Computed values

Task: estimate the r2SCAN result for LaOsSi3 [I4mm].
Answer: E_f -0.7 eV atom⁻¹

Q: What does a learned potential, quasi-harmonic to first order, on a structure that the potential relaxed and DFT didn't give for monoclinic lithium manganese dioxide [C2/m]?
A: The direction-averaged linear CTE at 300 K (MLIP) is 21.9 ×10⁻⁶ K⁻¹, the mean Grüneisen constant at 300 K using a machine-learned force field is 1.88 and the thermal pressure coefficient at 300 K from a machine-learning potential is 6.50 MPa/K.

Q: What does r2SCAN give for hexagonal Li2IrSi3 [P6_3/mmc]?
A: The electrical resistivity at 300 K is 32 uOhm cm.

Task: estimate the LDA result for monoclinic Zr4PSBr4 [Pm].
Answer: volume per atom 22 Å³ per atom

Task: estimate the r2SCAN result for orthorhombic PdPtS2 [Pmmm].
Answer: volume per atom 19 Å³ per atom

Task: estimate the phonons alone in r2SCAN, at 300 K result for antiperovskite La3SnC.
Answer: electron mean free path λ (300 K) 2.8 nm

Task: estimate the r2SCAN result for tetragonal LiPt3Zn2H [P4/mmm].
Answer: lowest principal value of ρ_e-ph at 300 K from the r2SCAN functional 3.22 uOhm cm, maximum-to-minimum directional resistivity ratio from the r²SCAN functional 1.54, phonon contribution to the resistivity at 77 K (Ziman formula, r2SCAN meta-GGA) 0.75 uOhm cm, phonon-limited TCR at 300 K 0.40 % per K, Drude mean free time of electrons at 300 K from the r2SCAN functional 23.4 fs and Drude plasma frequency calculated with r2SCAN 7.05 eV

Q: What does r2SCAN+rVV10 with independent particles and HSE06's gap, where absorption reaches 1 per μm give for Cs4Br9Cl3 [Pm] (gap: HSE06, wavelength: 589, thickness: 500) (remark: by direct transitions alone, 0.06 eV above the indirect gap)?
A: The optical absorption edge taken at α = 1 μm⁻¹ is 3.47 eV.

Task: estimate the r2SCAN, for the best-conducting or the mean polarisation result for cubic Li6Pt7Al16 [Fm-3m] (remark: above a zero of ε1 at 1.84 eV that is too damped to count).
Answer: lowest plasmon energy (best-conducting or mean polarization) 17.21 eV

Q: What does r2SCAN+rVV10 give for tetragonal BaSnGeH [P4/nmm]?
A: The volume per atom is 24 Å³ per atom.

Task: estimate the r2SCAN+rVV10 result for tetragonal MgInGaSe4 [I-4].
Answer: density ρ 4.72 g/cc, energy relative to the most stable decomposition products 6 meV atom⁻¹ and cohesive energy (E_coh) 3.53 eV atom⁻¹

Task: estimate the HSE06 result for tetragonal InS (indium(II) sulfide) [P4_2/m].
Answer: calculated E_g (direct) 2.03 eV and density ρ 3.62 g/cc
As measured, InS (Pnnm) has a smallest direct gap of 2.45 eV (single crystal, 290 K, electroreflectance) and a density of 5.18 g/cm³.

Q: What does PBEsol give for NaCa3N [P63/mmc]?
A: The electrical resistivity at 300 K is 14 uOhm cm.

Task: estimate the r2SCAN result for tetragonal AlSnF5 [P4].
Answer: E_f -3.2 eV atom⁻¹

Task: estimate the r2SCAN result for Ni3CdZn2 [R3m].
Answer: density ρ 8.83 g/cc, energy relative to the most stable decomposition products 146 meV atom⁻¹, cohesive energy (E_coh) 3.03 eV atom⁻¹ and DOS at the Fermi level 0.69 per eV per atom

Task: estimate the r2SCAN result for monoclinic NaLiWO4 [Cc] (remark: without LO-TO splitting).
Answer: maximum zone-center phonon frequency (no LO-TO splitting) 961 cm⁻¹

Q: What does the RPA on formation and cohesion (on PBEsol's orbitals) give for hexagonal MoN2 (molybdenum dinitride) [P6_3/mmc]?
A: The RPA formation energy is -0.19 eV atom⁻¹ and the atomisation energy per atom within the random phase approximation (RPA) is 5.54 eV atom⁻¹.

Q: What does HSE06 give for orthorhombic AgC4N3 (silver(I) tricyanomethanide) [Ima2]?
A: The calculated E_g (direct) is 4.80 eV.

Q: What does r2SCAN+rVV10, for the best-conducting or the mean polarisation give for orthorhombic PtTeI [Pmmn]?
A: The lowest plasmon energy (best-conducting or mean polarization) is 18.10 eV.

Q: What does r2SCAN give for rhombohedral Li4PdHg2Cd [R3m]?
A: The compression modulus is 45 GPa.

Task: estimate the r2SCAN, of the electrons alone, at long wavelengths result for 2H-LiNbS2 [P6_3/mmc].
Answer: real part of the refractive index 3.403 and Δn 1.243

Q: What does r2SCAN, of the electrons alone, at long wavelengths give for rhombohedral Ba2BiSbO6 [R-3]?
A: The real part of the refractive index is 2.214 and the Δn is 0.031.

Q: What does r2SCAN give for orthorhombic LaB3C3 [Pmma]?
A: The density ρ is 4.16 g/cc, the energy relative to the most stable decomposition products is 138 meV atom⁻¹, the cohesive energy (E_coh) is 6.76 eV atom⁻¹ and the DOS at the Fermi level is 0.07 per eV per atom.

Task: estimate the r2SCAN result for orthorhombic SrMgPd [Pnma].
Answer: volume per atom 25 Å³ per atom